First-principles data

Crystal & Symmetry & Case & Theory & Result & experiment \\
\hline
skippenite (Bi2Se2Te) & R-3m & Lu substituting for Bi, 25% Lu & HSE06+D3 & a 4.195 Å; length of lattice vector c 30.12 Å; average distance from the dopant site to its 6 nearest neighbors 2.935 Å; ΔV/V (per-atom volumes) -0.863 % & - \\
Ga$_2$Al$_3$AsSb$_4$ & #8 & - & HSE & a 22.29 Å; unit-cell edge length b 4.294 Å; length of lattice vector c 6.052 Å; density ρ 4.661 g/cm3; average nearest-neighbor distance 2.587 Å; cell angle beta (conventional cell) 105.7 ° & - \\
Cd$_7$HgS$_2$Se$_6$ & #156 & - & r²SCAN & a 8.597 Å; length of lattice vector c 7.010 Å & - \\
intermetallic Ca$_3$Ag$_2$Al$_7$ & #166 & - & r²SCAN & a 5.603 Å; length of lattice vector c 26.72 Å & a = 5.614, c = 26.788 Å (diffraction) \\
LiF2H & P63/mmc & - & HSE & a 2.985 Å; length of lattice vector c 8.747 Å & - \\
Li$_2$Mg$_2$BiAs (lithium magnesium bismuth arsenide) & #115 & Sn$_{Bi}$ center, 12.5% Sn & r²SCAN & a 4.534 Å; length of lattice vector c 6.536 Å; average distance from the dopant site to its 8 nearest neighbors 2.803 Å; ΔV/V (per-atom volumes) -0.398 % & - \\
Ca2GaAl & Cmcm & - & r²SCAN & a 9.267 Å; unit-cell edge length b 7.653 Å; length of lattice vector c 5.545 Å & - \\
intermetallic NiAgCu$_2$In$_2$ & #156 & - & r²SCAN & a 4.429 Å; length of lattice vector c 5.416 Å & - \\
cubic cuprous nitride & - & Cr$_{Cu}$ center, 2.08% Cr & r²SCAN & a 3.794 Å; average distance from the dopant site to its 2 nearest neighbors 2.018 Å; ΔV/V (per-atom volumes) 0.459 % & - \\
Na$_2$MgAlF$_7$ weberite & - & - & HSE & a 7.083 Å; unit-cell edge length b 10.02 Å; length of lattice vector c 7.339 Å & a = 7.05, b = 9.979, c = 7.297 Å (133 K, diffraction, on the paper's own axes) \\
LaTaO4 & P2/c & - & HSE & a 5.311 Å; unit-cell edge length b 5.721 Å; length of lattice vector c 5.467 Å; density ρ 7.729 g/cm3; average nearest-neighbor distance 2.001 Å; cell angle beta (conventional cell) 96.76 ° & - \\
Sn$_4$GeS$_4$Se & #8 & - & GGA-PBEsol & a 6.968 Å; unit-cell edge length b 4.036 Å; length of lattice vector c 16.75 Å & - \\
Ca$_2$Cu$_3$AlGe$_4$ (calcium copper aluminum germanide) & #115 & Ga$_{Ge}$ center (site 2 of 3), 25% Ga & r²SCAN & a 4.028 Å; length of lattice vector c 10.82 Å; average distance from the dopant site to its 4 nearest neighbors 2.492 Å; ΔV/V (per-atom volumes) -0.633 % & - \\
CsRbLi$_2$Br$_4$ (cesium rubidium lithium bromide) & #38 & Se$_{Br}$ center (site 2 of 3), 1 in 16 & HSE & a 7.828 Å; unit-cell edge length b 4.451 Å; length of lattice vector c 15.55 Å; average distance from the dopant site to its 2 nearest neighbors 2.632 Å; ΔV/V (per-atom volumes) 0.499 % & - \\
Na2LaO6I & R-3 & F substituting for O, 1 in 18 & HSE & a 5.851 Å; length of lattice vector c 14.33 Å; ΔV/V (per-atom volumes) 2.625 % & - \\
K$_2$SiP$_2$ & #72 & - & HSE & a 6.897 Å; unit-cell edge length b 12.97 Å; length of lattice vector c 6.109 Å & a = 6.867 Å (quoted from Eisenmann and Somer, on the paper's own axes) \\
LiNbTe2 & P63/mmc & Zr substituting for Nb, 1 in 8 & r²SCAN & a 3.822 Å; length of lattice vector c 14.68 Å; average distance from the dopant site to its 6 nearest neighbors 2.878 Å; ΔV/V (per-atom volumes) 1.058 % & - \\
GaAl$_2$P$_3$ (gallium aluminum phosphide) & #156 & Ge$_{Ga}$ center (site 2 of 2), 1 in 8 & r²SCAN & a 3.867 Å; length of lattice vector c 19.02 Å; average distance from the dopant site to its 4 nearest neighbors 2.406 Å; ΔV/V (per-atom volumes) 0.247 % & - \\
Sb4Se3 & C2/m & - & r2SCAN+D3(BJ) & a 7.126 Å; unit-cell edge length b 4.116 Å; length of lattice vector c 27.09 Å & - \\
stannite Cu$_2$HgSiTe$_4$ & #121 & Cd$_{Cu}$ center, 1 in 8 & r²SCAN & a 6.263 Å; length of lattice vector c 11.76 Å; average distance from the dopant site to its 4 nearest neighbors 2.816 Å; ΔV/V (per-atom volumes) 2.938 % & - \\
chalcopyrite copper aluminium disulphide & #122 & Zr$_{Al}$ center, 1 in 10 & HSE & a 5.338 Å; length of lattice vector c 10.65 Å; average distance from the dopant site to its 4 nearest neighbors 2.476 Å; ΔV/V (per-atom volumes) 1.586 % & - \\
intermetallic TiNiAl$_5$ & #123 & Pt$_{Ni}$ center, 1 in 4 & r²SCAN & a 4.079 Å; length of lattice vector c 6.523 Å; average distance from the dopant site to its 8 nearest neighbors 2.509 Å; ΔV/V (per-atom volumes) 1.937 % & - \\
Ir$_2$Ni$_4$GaSi (iridium nickel gallium silicide) & #115 & Co$_{Si}$ center, 1 in 4 & r²SCAN & a 3.770 Å; length of lattice vector c 6.783 Å; average distance from the dopant site to its 12 nearest neighbors 2.545 Å; ΔV/V (per-atom volumes) 0.159 % & - \\
Mg3Pt12Bi & P4/mmm & - & r²SCAN & a 3.961 Å; length of lattice vector c 16.07 Å & - \\
2H-silver nickel oxide & #194 & - & r²SCAN & a 2.924 Å; length of lattice vector c 12.22 Å & a = 2.939, c = 12.25 Å (300 K, neutron powder diffraction) \\
NaH$_4$AsO$_5$ & #11 & Si$_{As}$ center, 1 in 4 & HSE & a 5.765 Å; unit-cell edge length b 7.118 Å; length of lattice vector c 5.780 Å; average distance from the dopant site to its 4 nearest neighbors 1.630 Å; ΔV/V (per-atom volumes) 1.059 % & - \\
HfNbTi$_3$C$_5$ (hafnium niobium titanium carbide) & #160 & Zr$_{Ti}$ center (site 3 of 3), 1 in 12 & r²SCAN & a 3.148 Å; length of lattice vector c 38.43 Å; average distance from the dopant site to its 6 nearest neighbors 2.265 Å; ΔV/V (per-atom volumes) 1.403 % & - \\
MgCdZn$_2$O$_4$ (magnesium cadmium zinc oxide) & #65 & - & r²SCAN & a 6.215 Å; unit-cell edge length b 8.736 Å; length of lattice vector c 3.081 Å & - \\
WMoSeTe$_3$ & #6 & Bi$_{Te}$ center (site 3 of 6), 8.33% Bi & r2SCAN+D3(BJ) & a 6.213 Å; unit-cell edge length b 3.411 Å; length of lattice vector c 14.16 Å; average distance from the dopant site to its 3 nearest neighbors 2.865 Å; ΔV/V (per-atom volumes) -0.286 % & - \\
IrPdSi$_2$ (iridium palladium silicide) & #11 & - & r²SCAN & a 5.453 Å; unit-cell edge length b 3.517 Å; length of lattice vector c 6.082 Å; density ρ 10.10 g/cm3; average nearest-neighbor distance 2.410 Å; cell angle beta (conventional cell) 90.70 ° & - \\
NbFe2Te3 & P21/m & - & rVV10 & a 7.889 Å; unit-cell edge length b 3.670 Å; length of lattice vector c 10.46 Å; density ρ 6.766 g/cm3; average nearest-neighbor distance 2.628 Å; cell angle beta (conventional cell) 107.8 ° & - \\
In$_6$Al$_2$As$_7$Sb & #156 & Ge$_{As}$ center (site 4 of 7), 14.3% Ge & r²SCAN & a 4.240 Å; length of lattice vector c 28.55 Å; average distance from the dopant site to its 4 nearest neighbors 2.653 Å; ΔV/V (per-atom volumes) -0.195 % & - \\